With DFT (PBEsol), we obtain for alpha-niobium dioxide (No. 88) (P = 6 GPa) a lowest optical phonon at the zone centre (negative if imaginary) of 64.02 cm⁻¹.

With r2SCAN meta-GGA, we obtain for monoclinic In₂Ga₃P₄Sb (No. 8) (+2.4% strain along [010], no Poisson relaxation) a hole mass (harmonic mean over directions) of 0.162 m_e, an energy relative to the unstrained cell of 5.281 meV/atom and a uniaxial stress, positive in tension of 2.992 GPa.

Calculations on tetragonal Nb₃Si₂ (No. 127) (P = 5 GPa) with vdW-DF3-opt1 (remark: doubtful: the average over energy may be far from the value at the Fermi level itself, and can even change the other way) yield a density of states within about 0.2 eV of the Fermi level of 0.690 states/eV per atom.

Calculations on tetragonal MnPtNi₂ (No. 123) with DFT (PBEsol) yield an elastic constant C12 of 181.6 GPa, an elastic constant C13 of 165.8 GPa, an elastic constant C33 of 301.8 GPa, an elastic constant C44 of 140.9 GPa, a largest spin moment on one atom of 3.264 μB and a magnetocrystalline anisotropy (positive for an easy axis) of 0.604 meV/atom.

With r2SCAN meta-GGA, we obtain for Sr2NiO4 (I4/mmm) (spins ferromagnetic) (remark: doubtful: the run may have ended in a false, metastable or unconverged electronic or spin state) a net magnetic moment of 0.00 μB per atom.

Calculations on orthorhombic ZrMoCrN₃ (No. 44) with DFT (PBEsol) yield a computed band gap of 0.00 eV.

With SCAN+rVV10, we obtain for Ca4SnGeS6 (C2/m) (remark: doubtful: it includes the strain energy of another functional's geometry) a formation energy of -1.76 eV per atom.

Calculations on cubic Nb₄CuTe₈ (No. 216) with DFT (PBEsol) yield a computed band gap of 0.00 eV.

Calculations on trigonal Nb₂Re₂S₅Te₃ (No. 156) (under biaxial strain of -2% in the (0001) plane) with rev-vdW-DF2 yield a volume of 19.9 Å³ per atom.

Calculations on monoclinic GaSb₂Se (No. 12) (C2/m before relaxation) with HSE06 hybrid DFT yield a computed smallest direct gap of 0.923 eV.

Calculations on orthorhombic BaLaNO (No. 29) with HSE06 hybrid DFT yield a computed band gap of 2.05 eV.

With HSE06+D3, we obtain for triclinic C₁₀H₆Se₂ (No. 2) a volume of 12.2 Å³ per atom. When it is measured, the volume is 12.25 Å³/atom (298 K, diffraction).